{"formula": "Ti4CrMoN6", "sg": "C2/m", "xc": "MACE-MPA-0 (machine-learned potential)", "Debye temperature from elastic wave velocities [K]": 680.4}
{"formula": "trigonal Pb₃S₂Se", "sg": "No. 164", "xc": "PBE", "mean atomic volume [Å3/atom]": 28.5}
{"formula": "hexagonal Ni₂Al₅", "sg": "No. 194", "case": "iron dopant on a nickel site (Fe_Ni) (9-fold site), site fraction 1/8", "xc": "LDA", "density of states within about 0.4 eV of the Fermi energy [states/eV per atom]": 0.345}
{"formula": "orthorhombic Hg₄SeS₃", "sg": "No. 25", "xc": "PBEsol", "remark": "doubtful", "VRH shear modulus G [GPa]": 13.98, "Hill Young's modulus EH [GPa]": 38.81, "Poisson's ratio νH in the Hill approximation": 0.388, "speed of sound (longitudinal, polycrystalline) [km s⁻¹]": 3.146, "vt (polycrystal) [km s⁻¹]": 1.348, "Debye temperature from elastic wave velocities [K]": 152.4}
{"formula": "SiSe2", "sg": "I-42d", "case": "(110) surface, 6.0 Å film", "xc": "PBE", "average distance from each atom to its closest neighbor [Å]": 2.206, "separation of the film's two opposite outermost atomic planes [Å]": 6.571, "shortest nearest-neighbor distance [Å]": 2.095}
{"formula": "rhombohedral Ta₄NbC₅", "sg": "No. 166", "case": "chlorine dopant on a carbon site (Cl_C) (site 2 of 3), site fraction 1/20", "xc": "r2SCAN", "remark": "doubtful: it includes the strain energy of another functional's geometry", "energy of substitution [eV]": 3.17}
{"formula": "trigonal CdZn₂Se₃", "sg": "No. 156", "case": "tellurium dopant on a selenium site (Te_Se) (next to 4 Zn), site fraction 1/12", "xc": "PBE", "a-axis lattice constant [Å]": 4.179, "unit cell dimension c [Å]": 10.29, "mean distance between the dopant and its 4 nearest neighbours [Å]": 2.637, "relative variation of the volume per atom [%]": 1.900}
{"formula": "Hf5CN4", "sg": "R-3m", "xc": "PBEsol", "a-axis lattice constant [Å]": 3.197, "unit cell dimension c [Å]": 39.01}
{"formula": "monoclinic Hf₄TiC₅", "sg": "No. 12", "case": "(1 0 0) surface, 9.3-Å-thick slab", "xc": "PBEsol", "specific surface energy [J m-2]": 4.30}
{"formula": "monoclinic Bi₂Sb₂SeTe₅", "sg": "No. 6", "case": "2D slab, 1 monolayer", "xc": "PBE+D3(BJ)", "remark": "doubtful", "EA [eV]": 4.23}
{"formula": "orthorhombic Pb₂SSe", "sg": "No. 25", "measured": "PbS0.5Se0.5 (alloy, Fm-3m): band gap 0.33 eV (300 K)", "xc": "HSE06@PBE", "calculated largest energy gap near the Fermi level [eV]": 0.547, "calculated HOMO-LUMO energy gap ΔEHL [eV]": 0.547}
{"formula": "B1 GaN", "measured": "GaN (wurtzite, P63mc): band gap 3.4 eV (at Γ)", "xc": "HSE06@PBE", "calculated minimum direct band gap [eV]": 3.884}
{"formula": "monoclinic IrPtSi₂", "sg": "No. 11", "case": "(0 1 0) surface, 7.1-Å-thick slab", "xc": "PW91", "density of states within about 0.2 eV of the Fermi energy [states/eV per atom]": 0.456}
{"formula": "monoclinic NiCu₄", "sg": "No. 12", "case": "(0 0 1) surface, 5.4-Å-thick slab", "xc": "PBE", "average distance from each atom to its closest neighbor [Å]": 2.472, "separation of the film's two opposite outermost atomic planes [Å]": 4.120, "shortest nearest-neighbor distance [Å]": 2.458}
{"formula": "CsSrCl3", "sg": "Cm", "xc": "HSE06", "calculated band-gap energy [eV]": 6.46}
{"formula": "orthorhombic TiWO₅", "sg": "No. 26", "case": "neutral oxygen vacancy defect (Vac_O) (site 5 of 5), 28-atom supercell", "xc": "PBE", "average outward displacement of the defect's nearest neighbors [Å]": 0.473, "largest atomic shift in the host crystal [Å]": 0.710}